orthorhombic LaInO3 [Pnma] by DSH → calculated width of the largest electronic gap close to EF 5.323 eV, calculated HOMO-LUMO gap 5.323 eV
SrGe2As2, neutral Sr vacancy defect (VSr) in a sheet, 35-atom supercell, elemental reference states by mBEEF (remark: doubtful: it includes the strain energy of another functional's geometry) → defect formation enthalpy ΔHf 2.88 eV
CdZn3O4 [No. 6], substitutional In on the Cd site (InCd) (site 2 of 2), substitution level 1/4 by HSE06 → calculated width of the largest electronic gap close to EF 1.355 eV, calculated HOMO-LUMO gap 0.000 eV; vs lab value: CdZn3O4 (alloy, P63mc): band gap 2.46 eV (film, near-band-edge luminescence)
BaPdSiGe2 [No. 107], (100) face, thickness t = 9.0 Å by r2SCAN+SOC → density of states N(E) averaged over approximately EF ± 0.2 eV 0.417 states/eV per atom
Y2Sb [No. 139], (100) face, thickness t = 6.6 Å by HISS+SOC (remark: doubtful: it includes the strain energy of another functional's geometry) → surface energy σ 0.91 J m-2
niobium(II) sulfide [No. 156], substitutional Pd on the Nb site (PdNb), substitution level 1/18 by PBEsol → density of states N(E) averaged over approximately EF ± 0.4 eV 0.528 states/eV per atom
Co3PtNi3 [No. 176], (0001) face, thickness t = 10.2 Å by PBEsol → electron work function 5.23 eV
Sc4Pt2PdAg [No. 166], neutral Sc on the Pt site (ScPt), 32 atoms/cell by vdW-DF3-opt2 → density of states N(E) averaged over approximately EF ± 0.4 eV 0.864 states/eV per atom